DFT results

crystal & symmetry & theory & V/N [Å³ per atom] & experiment \\
\hline
Nb5Zr & No. 65 & SevenNet-0 (machine-learned potential) & 19.0 & - \\
PdIrGeSi & P4mm & DFT-PBEsol & 14.6 & - \\
NbTaCs2O6 & No. 160 & PET-OMAD-S (machine-learned potential) & 14.4 & - \\
OsNb11 & No. 71 & optPBE-vdW & 17.7 & - \\
GaInLi2Se2Te2 & No. 5 & DFT-PBEsol & 27.4 & - \\
PdInAu2Sn2 & R3m & DFT-PBEsol & 22.1 & - \\
lithium orthoniobate (Li3NbO4) & No. 139 & r2SCAN+SOC & 8.9 & Li3NbO4 (C2/m): volume = 9.39 Å³/atom (20 K, diffraction) \\
strontium phosphide (Sr3P2) & No. 12 & DFT-r2SCAN & 32.7 & - \\
MgAg2Al2 & C2/m & DFT-HSE06 & 17.7 & - \\
Hf2Ti2N4SO & Amm2 & HISS+SOC & 16.7 & - \\
Rh3Ti2Mg & No. 123 & DFT-r2SCAN & 14.8 & - \\
Cd3Mg5C4 & No. 215 & DFT-r2SCAN & 14.3 & - \\